Computed values

Within rev-vdW-DF2, KH4WNS4 (I-4, tetragonal) is found to have a bulk modulus of 13 GPa. Within GGA-PBEsol, Ga2Zr (P6/mmm, hexagonal) (+3% shear strain between [0001] and [11-20]) is found to have a D(E) averaged from about 0.2 eV below to about 0.2 eV above E_F of 0.189 states/eV per atom, an elastic strain energy of 4.317 meV per atom and a shear stress of 2.664 GPa. Within PET-MAD-S 1.6 (machine-learned potential), ordered SnS0.5Se0.5 (I41/amd, tetragonal) is found to have an average volume per atom of 26 A^3/atom. GeSi5C2 (P3m1) was studied in HSE, where its formation energy per atom equals 0.4 eV/atom. Within r²SCAN, ordered Na1.5Li0.5SrO2 (Cm, monoclinic) is found to have an average volume per atom of 15 A^3/atom. Within r²SCAN, SnGe4C (I-4m2, tetragonal) (at 2 GPa) is found to have a (V − V_0)/V_0 of -2.369 %. Pd2LaEuSb2 (P-3m1, trigonal) was studied in LDA, where its magnetic moment per atom equals 1.1 Bohr magnetons per atom. Within GGA-PBEsol, MoCoF6 (R-3, rhombohedral) (remark: not the ground state; without LO-TO splitting) is found to have a highest optical phonon frequency at Γ of 533 1/cm. Within r²SCAN, ordered Sc0.5Al0.5N (R-3m, rhombohedral) (+1% biaxial strain in the (0001) plane) is found to have an elastic strain energy of 3.345 meV per atom and an average in-plane stress (tensile positive) of 5.657 GPa. Within HSE, PtFrF6 (R-3m, rhombohedral) (remark: doubtful: the cell isn't fully relaxed) is found to have a formation energy per atom of -1.7 eV/atom. NiSe (R-3m, rhombohedral) (on the lattice of NiTe) was studied in r2SCAN+rVV10, where its D(E) averaged from about 0.2 eV below to about 0.2 eV above E_F equals 0.877 states/eV per atom and its avg. Fermi velocity v_F equals 3.453 10⁵ m/s. As measured, Ta (Im-3m) has a plasma energy of 7.2 eV (295 K, Drude fit). bcc Ta was studied in r²SCAN, where its D(E) averaged from about 0.2 eV below to about 0.2 eV above E_F equals 1.276 states/eV per atom, its avg. Fermi velocity v_F equals 6.141 10⁵ m/s, its Drude plasma energy ħω_p averaged over directions equals 8.811 eV and its bulk resistivity × MFP, directional mean equals 4.367 10⁻¹⁶ Ω m².